Simulation summary

[r²SCAN] orthorhombic RhGe: E_f = -0.56 eV per atom; vs experiment: formation enthalpy = -113.8 kJ/mol, or -0.5897 eV/atom (direct synthesis calorimetry)
[PBE] Na4LiIBr4 (space group Cmc21): magnetization M = 0.00 Bohr magnetons per atom
[r²SCAN+rVV10] CuSrTeO4 (space group Cc): maximum local moment m_max = 0.59 Bohr magnetons, spontaneous magnetization = 0.00 T, E(lowest non-FM order) − E(FM) = -24.7 meV per magnetic atom
[r²SCAN+U+rVV10] WCrCsCl6 (space group Cm): cell volume per atom = 30.3 Å^3/atom
[PBE] NbBaLiO4 (space group I-4): computed smallest direct gap = 4.93 eV
[HSEsol] SrCuScSe3 (space group Cmcm): cell volume per atom = 22.0 Å^3/atom
[r²SCAN] CrSrLi2N3 (space group Pbca): density = 3.72 g cm⁻³, energy above the lowest-energy combination of other phases = -7 meV per atom, E_coh = 4.19 eV per atom
[r²SCAN+rVV10] PdNa2Te (space group P-3m1): E_f = -0.61 eV per atom
[HSE06] Sr3SCl4 (space group P6_3mc): computed Eg = 5.04 eV
[r²SCAN] VOsLi2O6 (space group R3): cell volume per atom = 9.5 Å^3/atom
[r²SCAN+rVV10] SnAg2BaS4 (space group I222): magnetization M = 0.00 Bohr magnetons per atom
[PBE] AlRh5Hf2B2 (space group P4/mbm): cell volume per atom = 13.5 Å^3/atom